DFT results

crystal; symmetry; system; method; remark; result; observed
RhAgS2; No. 11; (100) surface plane; r²SCAN+rVV10; -; "semilocal electron affinity 4.90 eV; semilocal ionisation energy 5.79 eV"; -
GaNi2Zr2Sb; No. 122; temperature: 300, doping: 20; a constant relaxation time in r²SCAN with spin-orbit coupling; -; "Seebeck coefficient with 10²⁰ electrons per cm³ at 300 K from the bands alone -191 μV/K; Seebeck coefficient with 10²⁰ holes per cm³ at 300 K from the bands alone 299 μV/K"; -
Zr6NiAl2; P-62m; -; r2SCAN meta-GGA; -; formation energy -0.37 eV per atom; -
L12 NiFe3; -; -; r2SCAN meta-GGA; -; "density 8.06 g/cm³; energy above competing phases 85 meV/atom; cohesive energy 4.64 eV/atom; states at Fermi level 0.97 per eV per atom"; -
MgMnF5; P-1; -; an estimate of the branch point (r²SCAN+rVV10); by a rule for s and p bands; height of the branch point above the valence-band top 1.36 eV; -
PtLi; No. 187; (0001) surface plane; r2SCAN meta-GGA; -; work function 2.63 eV; -
Na5RbAs2; No. 156; -; r²SCAN+rVV10; -; net magnetic moment 0.00 μB per atom; -
CaIn2O4 (calcium indate); No. 174; -; HSE06 hybrid DFT; -; "calculated least direct gap 3.40 eV; calculated band gap with spin-orbit coupling 3.40 eV; density 6.23 g/cm³; energy above competing phases 53 meV/atom"; "CaIn2O4 (Pnma): band gap 3.2 eV (powder, approximate, RuO2-loaded photocatalyst); CaIn2O4 (orthorhombic, Pnma): band gap 3.88 eV (powder, diffuse reflectance)"
Be3Nb; No. 166; -; r2SCAN meta-GGA; -; bulk modulus 158 GPa; -
Sc3SbN2; No. 194; (0001) surface plane; r²SCAN+rVV10; -; surface energy 1.62 J/m²; -
GaV2Ti; No. 63; (010) surface plane; DFT (PBEsol); -; work function 3.87 eV; -
BiRuHf; No. 216; (110) surface plane; r2SCAN meta-GGA; -; work function 4.12 eV; -
Ni20Si12O; No. 162; spin-restricted; r2SCAN meta-GGA; -; volume 10.9 Å³ per atom; -
HfSnO4; Cmmm; -; r²SCANh; -; "calculated least direct gap 4.01 eV; calculated band gap with spin-orbit coupling 4.02 eV; density 8.15 g/cm³; energy above competing phases 27 meV/atom"; -
BeZn3Se4; No. 215; -; r2SCAN meta-GGA; -; "binding energy of a hydrogen-like donor 28.7 meV; orbital radius of a hydrogen-like donor 27.7 Å; static permittivity that screens a point charge 9.0"; -
Zr2Hf3N4; No. 12; (101) surface plane; r2SCAN meta-GGA; -; work function 2.87 eV; -
In2CuAgS4; No. 82; -; r²SCAN+rVV10; -; net magnetic moment 0.00 μB per atom; -
Sr2CuGeSi2; Fmmm; (010) surface; DFT (PBEsol); -; work function 2.11 eV; -
W3Ta5; No. 123; (103) surface plane; r²SCAN+rVV10; -; surface energy 3.41 J/m²; -
Hf3Sr4O10; No. 139; -; r2SCAN meta-GGA; -; formation energy -3.54 eV per atom; -
Pt5GeP; No. 123; -; r2SCAN meta-GGA; -; calculated band gap 0.00 eV; -
Zr5YN4; No. 12; -; r2SCAN meta-GGA; -; formation energy -1.54 eV per atom; -
BaCd2O3; Pmmn; (110) surface, slab: large; the study of adsorption in HSE06 (starting from r²SCAN's structures); -; adsorption energy of OH by HSE06 1.40 eV; -
Cs2SiSe4; No. 12; -; r2SCAN meta-GGA; -; net magnetic moment 0.00 μB per atom; -